DFT results

Formula, Space group, Case, Functional, Result, lab value
tetragonal Si1 Te4 Zn2, I-42m, -, HSE06, calculated lowest direct band-gap energy E_dir 2.436 eV, -
Sr2GaNbO6, I4/m, -, mBJ, calculated lowest direct band-gap energy E_dir 4.322 eV, "band gap = 3.8 eV (powder, diffuse reflectance)"
YNiSb, F-43m, -0.8% biaxial strain in the (001) plane, PBEsol, calculated lowest direct band-gap energy E_dir 1.265 eV, -
tetragonal Al2 Ga5 Sb7, I-4m2, +2.4% axial strain along [001] at fixed cross-section, HSE06, calculated lowest direct band-gap energy E_dir 0.898 eV; ΔE vs. the undeformed cell 4.291 meV/atom; tension-positive uniaxial stress 2.048 GPa, -
orthorhombic Al1 Ga1 In2 N4, Amm2, +1% axial strain along [100] at fixed cross-section, PBEsol, calculated lowest direct band-gap energy E_dir 0.636 eV, -
C5FeS5, C2/c, -, HSE06, calculated lowest direct band-gap energy E_dir 2.927 eV; hole effective mass (harmonic mean over directions) 2.032 mₑ, -
orthorhombic Cd1 Mg1 Se5 Zn3, Imm2, -, HSE06, calculated lowest direct band-gap energy E_dir 2.253 eV, -
orthorhombic Ga5 In1 P4 Sb2, Pmm2, -, evGW0@r²SCAN, calculated lowest direct band-gap energy E_dir 1.121 eV, -